First-principles data

When a Cr-for-Pt substitution (Cr_Pt) in NbSnPtS6 (P3m1) (1 of 4 replaced) is calculated with HSE06 (remark: doubtful: it includes the strain energy of another functional's geometry), the substitution energy is -0.38 eV. We ran PBEsol on Ba2MgP2 (Cmc2_1) and found that its formation energy is -1.03 eV per atom. When the (10-11) surface of hexagonal MgB2 (12.7 Å thin film) is calculated with rMS-RPBEl, the calculated band gap is 0.00 eV. Experiment gives bulk MgB2 (P6/mmm) a band gap of 0 eV (a metal, no gap). We ran r2SCAN+D3(BJ) on a Te-for-Br substitution (Te_Br) in CuAs7PS7Br (P2_1/c) (1 of 4 replaced) and found that its lattice constant a is 9.682 Å, its lattice constant b is 13.38 Å, its lattice constant c is 13.59 Å, its mean distance from the doped site to its nearest neighbour is 2.566 Å and its change in volume per atom is -0.362 %. We ran PBEsol on the (110) surface of Mg4Au3Ga (P4/mmm) (6.9 Å film) and found that its surface energy is 0.88 J/m². We ran MGGAC on InBN2 (I-42d) (remark: doubtful) and found that its hole mass (harmonic mean over directions) is 0.916 m_e. When the (010) surface of CuZnGaSe3 (Cm) (7.9 Å film) is calculated with LDA, the electron affinity is 4.10 eV. When the (001) surface of RhAg8 (I4/mmm) (6.1 Å thin film) is calculated with PBEsol (remark: doubtful), the density of states within about 0.2 eV of the Fermi level is 0.373 states/eV per atom. We ran r2SCAN+D3(BJ) on neutral S on the Se site (S_Se) (site 2 of 5) in TiPt3S3Se5 (Cm) (24 atoms per supercell) and found that its mean outward shift of the defect site's first shell of neighbours is -0.060 Å and its largest shift of a host atom is 0.077 Å. We ran MGGAC on the (100) surface of LiCdPSe4 (I-4) (9.3 Å thin film) and found that its electron affinity is 3.72 eV. When the (100) surface of SrMg2Sn2 (P4/nmm) (7.1 Å thin film) is calculated with MS-PBEl, the calculated band gap is 0.18 eV. We ran optB86b-vdW on a Sc-for-Ti substitution (Sc_Ti) (site 1 of 2) in 6H-BaTiO3 (1 of 6 replaced) (remark: doubtful: it includes the strain energy of another functional's geometry) and found that its substitution energy is 1.16 eV. We ran PBEsol on the (010) surface of Si3C2Ge (Cm) (9.3 Å film) and found that its surface energy is 1.35 J/m². When ZnC (P6_3/mmc) is calculated with HSE06, the density of states within about 0.4 eV of the Fermi level is 0.120 states/eV per atom. We ran r2SCAN+rVV10 on V substituting for Cr (6-fold site) in Cr3AgO8 (P-1) (1 in 9) and found that its substitution energy is -0.78 eV. When a neutral Pd monovacancy (V_Pd) in Sc3Pd2 (R-3) (30 atoms per supercell) is calculated with HSE06, the density of states within about 0.4 eV of the Fermi level is 0.793 states/eV per atom. When a thin film exposing the (110) face of Ti2NbCo (roughly 8 angstroms thick, using the ordered phase's crystallographic axes, outermost cobalt atoms replaced by nickel) is calculated with PBEsol, the work function is 4.21 eV. When an Al-for-Zn substitution (Al_Zn) (site 2 of 6) in MgZn6O7 (R3m) (doped with 16.7% aluminum) is calculated with HSE06, the calculated gap between filled and empty levels is 0.000 eV. When a Se-for-Br substitution (Se_Br) (site 2 of 2) in ScTl2InBr6 (R3) (1 of 18 replaced) is calculated with BEEF-vdW, the net spin moment of the cell is 1 μB and the largest spin moment on one atom is 0.277 μB. We ran PBEsol on the (11-20) surface of Cs2TcF6 (P-3m1) (12.4 Å film) and found that its work function is 4.03 eV. When the (11-20) surface of wurtzite CdO (14.5 Å thin film) is calculated with PBEsol, the electron affinity is 5.55 eV. We ran r²SCAN on a neutral Sc-on-Rh antisite in YScRhNi (F-43m) (32-atom cell) and found that its mean outward shift of the defect site's first shell of neighbours is 0.130 Å and its largest shift of a host atom is 0.147 Å. We ran PBEsol+SOC on SrCuAl2 (R-3m) and found that its density of states within about 0.4 eV of the Fermi level is 0.585 states/eV per atom. We ran rev-vdW-DF2 on the (11-20) surface of Hf4C2AsSe (P-6m2) (8.5 Å thin film) (remark: doubtful: it includes the strain energy of another functional's geometry) and found that its surface energy is 2.40 J/m². We ran SG4 on Ir substituting for Cu in B2 PdCu (Pm-3m) (1 in 16) and found that its density of states within about 0.4 eV of the Fermi level is 0.930 states/eV per atom. We ran PBEsol on Sn substituting for Al (site 2 of 4) in Sr3MgAl8 (R3m) (1 in 32) (remark: doubtful) and found that its density of states within about 0.4 eV of the Fermi level is 0.541 states/eV per atom. We ran r2SCAN+D4 on a neutral O vacancy (site 4 of 6) in LiH3Se2O6 (Pc) (48-atom cell, from the pure elements) and found that its formation energy is 2.94 eV. When a neutral Mg monovacancy (V_Mg) in MgAu5Al (P4/mmm) (28 atoms per supercell, pure elements as reference) is calculated with OFR2 (remark: doubtful: it includes the strain energy of another functional's geometry), the formation energy is 2.12 eV. We ran r2SCAN+rVV10 on a free-standing 2D crystal of Co2AsTe2 (P6_3/mmc) (2L) and found that its work function is 4.81 eV. When a neutral Pb monovacancy (V_Pb) in Zr2PbC MAX phase (32 atoms per supercell) is calculated with BEEF-vdW, the density of states within about 0.4 eV of the Fermi level is 0.477 states/eV per atom. We ran HSE06 on a neutral Te monovacancy (V_Te) (site 1 of 6) in Sc2Te3 (P-1) (40 atoms per supercell) (remark: doubtful: the moment doesn't fit the electron count, so bands are partly filled on this k-mesh) and found that its calculated widest gap near the Fermi level is 0.517 eV, its calculated gap between filled and empty levels is 0.000 eV, its net spin moment of the cell is 1 μB and its largest spin moment on one atom is 0.128 μB. We ran r²SCAN on the (11-20) surface of HfN (P6_3/mmc) (4.7 Å thin film) (remark: doubtful) and found that its density of states within about 0.2 eV of the Fermi level is 0.320 states/eV per atom.